| formula | symmetry | case | expt. | functional | remark | result |
|---|---|---|---|---|---|---|
| cubic Pt2Pu | Fd-3m, #227 | - | - | PBEsol | without LO-TO splitting | ω_max(Γ) 236 cm-1 |
| monoclinic Sn2Cd3Se2Te3 | C2/m, #12 | (001) in-plane biaxial strain of -1.5% | - | HISS | - | DOS near E_F (about ±0.2 eV) 0.037 states/eV per atom |
| monoclinic PTeSe3 | P21/m, #11 | P = 6 GPa | - | PBEsol | - | V/N 20.6 Å³/atom |
| trigonal Pt2Hf2VS10 | P-3m1, #164 | - | - | rev-vdW-DF2 | - | maximum site-projected spin moment 1.149 μB |
| monoclinic NiHfSi3 | P2/m, #10 | (100) plane strained biaxially by +1.6%, remaining dimensions unchanged | - | HSE06 | - | DOS near E_F (about ±0.2 eV) 0.153 states/eV per atom; energy relative to the unstrained structure 9.427 meV per atom; average in-plane stress (σ_xx + σ_yy)/2 (tensile > 0) 6.227 GPa |
| HfZr2S2Se4 | P3m1 | - | - | LAK | - | directionally averaged hole effective mass (harmonic mean) 0.313 m0 |
| orthorhombic CoTaSi | Pnma, #62 | - | - | WC | - | calculated band gap 0.00 eV |
| cubic HfAg3NaTe4 | P-43m, #215 | - | - | DD-r2SCANH | - | calculated band gap 2.85 eV |
| tetragonal LiSbO2 | P4/nmm, #129 | - | - | HSE06+D3 | - | density ρ 5.144 g/cm3; avg. NN distance r_NN 2.011 Å; lattice parameter a 3.302 Å; cell length c 9.513 Å; average distance from the Sb site to the atoms in its nearest-neighbour shell 1.913 Å |
| monoclinic C2H6O6 | P21/c, #14 | P = 6 GPa | - | rVV10 | doubtful | electron effective mass m* 4.30 m0 |
| Ca4Zr3O10 | I4/mmm | - | - | r²SCAN | - | V/N 14.1 Å³/atom |
| hcp Ru | - | - | volume 13.57 Å³/atom (diffraction) | OFR2 | - | V/N 13.4 Å³/atom |
| orthorhombic Zr3C2N | Immm, #71 | - | - | r²SCAN | - | density ρ 6.766 g/cm3; avg. NN distance r_NN 2.329 Å; lattice parameter a 3.306 Å; b lattice parameter 4.665 Å; cell length c 9.921 Å; mean distance between the zirconium site and the 6 closest atoms 2.336 Å |
| tetragonal InZn3Ca | I4mm, #107 | (100) plane strained biaxially by +2%, remaining dimensions unchanged | - | PBEsol | - | calculated band gap 0.00 eV |
| rhombohedral ordered Cd0.8Zn0.2S | R3m, #160 | (0001) in-plane biaxial strain of +2.4% | - | PBEsol | - | V/N 24.3 Å³/atom |
| tetragonal Ti3Sr4O10 | I4/mmm, #139 | - | - | rigid-ion Morse (force field) | - | V/N 12.8 Å³/atom |
| rhombohedral PAt3 | R-3, #148 | - | - | DD-PBE0 | - | calculated band gap 1.72 eV |
| orthorhombic AlSnF5 | Immm, #71 | - | - | r²SCAN | - | calculated band gap 4.08 eV |
| trigonal HfLi2F6 | P-31m, #162 | - | - | GW (G₀W₀@HSE06) | - | calculated direct band gap 12.51 eV |
| tetragonal CoPt6Si7 | P4/mmm, #123 | - | - | HSE06 | - | heat of formation -0.24 eV/atom |
| orthorhombic Sn2La2Ge | Cmcm, #63 | - | - | BLYP | - | DOS near E_F (about ±0.2 eV) 0.730 states/eV per atom |
| trigonal S | P3221, #154 | - | S (Fddd): volume 25.32 Å³/atom (diffraction) | HSE06+D3 | - | V/N 26.8 Å³/atom |
| BaGa2P2O7 | R32 | on the lattice of BaGa2B2O7 | - | HSE06 | doubtful: a control may not isolate what it is meant to, or may not be quite as described | mean distance between the phosphorus site and the 3 closest atoms 1.611 Å |
| monoclinic HgMg2O3 | P2/m, #10 | - | - | PBEsol | - | V/N 11.3 Å³/atom |